Computed values

Crystal & Space group & System & Functional & Result & measured \\
\hline
Sn$_3$TiS$_7$Te & R3m & - & PBE & lattice constant a 7.683 Å; lattice constant c 17.49 Å; density 4.213 g/cm³; mean distance to the nearest neighbour 2.553 Å; shortest distance from Te to its first shell of neighbours 2.919 Å; longest distance from Te to its first shell of neighbours 2.919 Å & - \\
Pt$_3$Sb & I4/mmm & - & PBE & lattice constant a 3.987 Å; lattice constant c 17.32 Å; density 17.06 g/cm³; mean distance to the nearest neighbour 2.806 Å; shortest distance from Pt to its first shell of neighbours 2.801 Å; longest distance from Pt to its first shell of neighbours 3.091 Å & a = 3.94, c = 16.96 Å (D023) \\
Co$_5$SbAs & Fd$\bar{3}$m & - & PBE & lattice constant a 11.43 Å & - \\
MoReS4 & C2/m & +2% uniaxial strain along [001] & r2SCAN+D3(BJ) & lattice constant a 25.06 Å; lattice constant b 3.130 Å; lattice constant c 5.619 Å; density 6.340 g/cm³; mean distance to the nearest neighbour 2.385 Å; shortest distance from S to its first shell of neighbours 2.371 Å & - \\
Cs2LiSbBr6 & P4/mmm & - & PBEsol & lattice constant a 5.502 Å; lattice constant c 11.35 Å; density 4.222 g/cm³; mean distance to the nearest neighbour 2.909 Å & - \\
Au$_5$Ba & P6/mmm & - & r2SCAN & lattice constant a 5.827 Å; density 13.95 g/cm³; mean distance to the nearest neighbour 2.916 Å; shortest distance from Au to its first shell of neighbours 2.827 Å; longest distance from Au to its first shell of neighbours 2.913 Å & a = 5.69, c = 4.54 Å (CaZn5 type) \\
Sn3GeO4 & Cm & +1% uniaxial strain along [001] & rev-vdW-DF2 & lattice constant a 5.353 Å; lattice constant b 5.353 Å; lattice constant c 9.555 Å; density 5.976 g/cm³; mean distance to the nearest neighbour 2.187 Å; shortest distance from O to its first shell of neighbours 2.115 Å & - \\
SnGe$_4$SeTe$_4$ & Cm & -1% (010) biaxial strain & r2SCAN & lattice constant a 7.715 Å; lattice constant b 4.219 Å; lattice constant c 17.11 Å; density 5.988 g/cm³; mean distance to the nearest neighbour 2.762 Å; shortest distance from Te to its first shell of neighbours 2.784 Å & - \\
CoRhRuNb & Pmmm & +1.5% (001) biaxial strain & PBEsol & lattice constant a 3.785 Å; lattice constant b 3.822 Å; lattice constant c 3.758 Å; density 10.87 g/cm³; mean distance to the nearest neighbour 2.667 Å; shortest distance from Ru to its first shell of neighbours 2.667 Å & - \\
Nb2CrB2 & P4/mbm & - & PBE & lattice constant a 5.960 Å; lattice constant c 3.258 Å & a = 5.925, c = 3.24 Å (powder, experimental cell quoted from ICSD 613529) \\
1T-SnSe2 & P-3m1 & +1% uniaxial strain along [1-100] & PBE+D3(BJ) & lattice constant a 3.862 Å; lattice constant c 5.971 Å; density 5.992 g/cm³; mean distance to the nearest neighbour 2.727 Å; shortest distance from Se to its first shell of neighbours 2.727 Å; longest distance from Se to its first shell of neighbours 2.739 Å & unstrained SnSe2 (P-3m1): a = 3.81, c = 6.14 Å (single crystal); unstrained SnSe2 (trigonal, P-3m1): density = 6.01 g/cm³ \\
TiPbO$_2$S & P4/mmm & at a pressure of 7.5 GPa & PBEsol & lattice constant a 3.877 Å; lattice constant c 4.762 Å; density 7.405 g/cm³; mean distance to the nearest neighbour 2.187 Å; shortest distance from S to its first shell of neighbours 2.381 Å; longest distance from S to its first shell of neighbours 2.381 Å & - \\
R8 Ge & R$\bar{3}$ & - & PBEsol & lattice constant a 9.862 Å; lattice constant c 5.864 Å; density 5.861 g/cm³; mean distance to the nearest neighbour 2.484 Å & Ge (α, Fd-3m): density = 5.32 g/cm³ \\
Ni4AlSi3 & Pmc21 & - & PBE & lattice constant a 3.707 Å; lattice constant b 11.04 Å; lattice constant c 4.863 Å & - \\
PbNb2O6 & R3 & -0.5% biaxial strain in the (0001) plane & PBE & lattice constant a 10.58 Å; lattice constant c 11.84 Å; density 6.368 g/cm³; mean distance to the nearest neighbour 1.971 Å; shortest distance from O to its first shell of neighbours 1.817 Å; longest distance from O to its first shell of neighbours 2.328 Å & unstrained PbNb2O6 (phase not stated): density = 6.6 g/cm³ (298 K) \\
CdCo$_6$P$_4$ & P$\bar{6}$m2 & - & PBE & lattice constant a 6.635 Å; lattice constant c 3.359 Å & - \\
Ga$_9$Ni$_2$Ba & P6/mmm & - & PBE & lattice constant a 8.037 Å; lattice constant c 4.017 Å & - \\
Ga$_3$PAs$_2$ & Imm2 & - & PBE & lattice constant a 4.006 Å; lattice constant b 12.02 Å; lattice constant c 5.663 Å; density 4.751 g/cm³; mean distance to the nearest neighbour 2.421 Å & - \\
Co3Cd2C & P4332 & - & PBE & lattice constant a 6.690 Å & - \\
ScNaSi$_2$O$_6$ & C2/c & - & PBEsol & lattice constant a 9.893 Å; lattice constant b 9.054 Å; lattice constant c 5.383 Å; density 3.177 g/cm³; mean distance to the nearest neighbour 1.752 Å; β of the conventional cell 107.3 ° & a = 9.844, b = 9.044, c = 5.354 Å (X-ray diffraction, on the paper's own axes) \\
TaN & I4$_1$md & +2% (001) biaxial strain & r2SCAN & lattice constant a 2.964 Å; lattice constant c 10.16 Å; density 14.50 g/cm³; mean distance to the nearest neighbour 2.254 Å; shortest distance from N to its first shell of neighbours 2.254 Å; longest distance from N to its first shell of neighbours 2.265 Å & unstrained TaN (phase not stated): density = 13.7 g/cm³ \\
AuNi & C2/m & -2% (100) biaxial strain & PBEsol & lattice constant a 9.437 Å; lattice constant b 2.711 Å; lattice constant c 4.392 Å; density 15.83 g/cm³; mean distance to the nearest neighbour 2.512 Å; shortest distance from Ni to its first shell of neighbours 2.438 Å & - \\
Co$_2$Fe$_4$Mn & Fmm2 & +1.6% (001) biaxial strain & PBE & lattice constant a 2.862 Å; lattice constant b 4.090 Å; lattice constant c 27.80 Å; density 8.087 g/cm³; mean distance to the nearest neighbour 2.443 Å; shortest distance from Fe to its first shell of neighbours 2.432 Å & - \\
antiperovskite Cr3GaN & Pm-3m & +3% uniaxial strain along [111] & PBE & lattice constant a 3.836 Å; density 7.058 g/cm³; mean distance to the nearest neighbour 2.070 Å; shortest distance from Cr to its first shell of neighbours 1.918 Å; longest distance from Cr to its first shell of neighbours 1.918 Å; mean transverse strain -0.970 % & unstrained Cr3GaN (perovskite, Pm-3m): a = 3.876 Å \\